optB88-vdW gives the (001) face of Y2O3 [P-42_1c] (8.8-Å-thick slab) (remark: doubtful: it includes the strain energy of another functional's geometry) a γ_surf of 1.48 J/m^2. In the lab, Y2O3 (cubic, Ia-3) shows a mean surface energy of 1.66 J/m² (surface enthalpy).
PBEsol gives RuIr [R-3m] a volume per atom of 13.7 Å^3/atom.
PBEsol predicts that Li2TaNbO6 [R3] has a volume per atom of 10.5 Å^3/atom.
PBE+D3(BJ) predicts that the (110) face of NaCl-type CsI (8.1-Å-thick slab) has a computed band gap Eg of 3.30 eV. When bulk CsI (Pm-3m) is measured, the band gap is 6.2 eV.